Computed values

Compound	Symmetry	System	measured	Theory	Average volume per atom [Å^3/atom]
Na₃Li₈CuAl₁₂O₂₄	P3̄m1	-	-	HSE06 hybrid DFT	8.4
InHf₃S₆	P3̄1m	-	-	r²SCAN+rVV10	25.8
LiCo₄AlO₈	F4̄3m	-	-	HSE06 hybrid DFT	8.8
CsInSb	C2/m	-	-	r²SCAN+rVV10	40.7
CaCoGe	P4/nmm	spin-unpolarized	-	r2SCAN meta-GGA	18.7
ordered K₀.₅Li₀.₅Sn	I4₁/acd	-	-	DFT-LDA	32.7
SrCaNi₂B₂N₂	P2₁/m	-	-	r²SCAN+rVV10	12.3
Ag₇Te₄	P4₃32	-	Ag7Te4 (P6/mmm): volume = 24.29 Å³/atom (diffraction)	r²SCAN+rVV10	24.2